First-principles data

Formula, Space group, System, Method, Remark, Result, expt.
AlNi4Sc3, "R-3m, no. 166", -, r2SCAN, -, elastic shear modulus 52 GPa; Young's modulus 138 GPa, -
BeLi2GeO4(101) surface, "I-4, no. 82", -, r2SCAN, may be polar, γ_surf 1.4 J/m2, -
BiTa3Nb8O28F4, Cmmm, (021) surface, r2SCAN, -, γ_surf 0.7 J/m2, -
WRu2Si(001) surface, "P4/mmm, no. 123", -, r2SCAN, -, γ_surf 2.6 J/m2, -
BiCs2Sb2, "Fmmm, no. 69", -, r²SCAN+rVV10, -, magnetic moment 0.0 μB per atom, -
AlAgO2, "Pna21, no. 33", -, HSE06, -, computed smallest direct gap 2.66 eV, -
Ga2CoGd(131) surface, "Cmmm, no. 65", -, r2SCAN, -, vacuum work function 3.9 eV, -
Hf3CaN4, "P63/mmc, no. 194", -, r2SCAN, -, elongation ratio of the Wulff shape 1; Wulff shape flatness 1.041; relative area of the most exposed facet family in the Wulff construction 60 %; ⟨γ⟩_Wulff 1.79 J/m2; energy of formation of a 5 nm nanocrystal -1.673 eV/atom; sphericity Ψ of the equilibrium particle shape 0.93, -
In2Ir2Mg3, "R-3m, no. 166", -, r2SCAN, -, cell volume per atom 19 A^3/atom, -
La2Te4O11, "C2/c, no. 15", -, "an optimally tuned hybrid (PBE-based, with a spin-orbit correction)", -, computed direct–fundamental bandgap difference (optimally tuned hybrid functional) 0.17 eV, -
ScMoGe, Pnma, -, r2SCAN, -, mass density 6.77 g/cc; energy relative to competing phases -5 meV atom⁻¹; atomization energy per atom 5.12 eV/atom; density of states at the Fermi level 0.45 per eV per atom, -
Nb4Tl4O13, "Pmma, no. 51", -, r2SCAN, -, magnetic moment 0.0 μB per atom, -
Ru5Nb3B2(311) surface, "P4/mbm, no. 127", -, r2SCAN, -, vacuum work function 4.4 eV, -
Ag3PS4, "Pmn21, no. 31", -, "a calculation of effective masses (r²SCAN on HSE06's structure, without spin-orbit coupling)", -, splitting between the top two valence bands at the VBM 0.32 eV, -
Ga2Cu2Te3Se, "C2, no. 5", -, HSEsol, -, formation energy per atom -0.4 eV/atom, -
Ga2Cu2Se3S, "C2, no. 5", -, an optimally tuned hybrid with spin-orbit coupling, -, computed band gap 1.7 eV, "CuGaS0.5Se1.5 (alloy, I-42d): band gap = 1.87 eV (experimental value quoted from Samanta)"
Tl2Te3O7, "P-1, no. 2", -, r2SCAN, -, hole polaron level depth (ε_pol − E_VBM) 1.59 eV; STH binding energy 0.59 eV; STH level depth on oxygen 0.00 eV, -
AgPt4(01-12) surface, "R-3m, no. 166", -, r2SCAN, -, vacuum work function 5.3 eV, -
VHf8Zn7F48, "R-3, no. 148", -, PBE0, -, formation energy per atom -3.5 eV/atom, -
SmTlF4, "Pnma, no. 62", start: HSE06, GW (G₀W₀@HSE06), 4f levels left out, computed band gap 6.5 eV, -
Fe5Pd7, P4/mmm, (001) surface, r2SCAN, -, γ_surf 1.7 J/m2, -
OsFe7, "Im-3m, no. 229", -, r2SCAN, -, computed band gap 0.0 eV, -
Mg3RhIn, Cmcm, (100) surface, r2SCAN, -, γ_surf 1.0 J/m2, -
Bi2Ni3Se2, "R-3m, no. 166", -, r²SCAN+rVV10, -, mass density 9.58 g/cc; atomization energy per atom 3.78 eV/atom; density of states at the Fermi level 0.422 per eV per atom, "Bi2Ni3Se2 (Bi2Ni3S2 type (parkerite), C2/m): density = 9.21 g/cm³ (single crystal, X-ray density, X-ray diffraction)"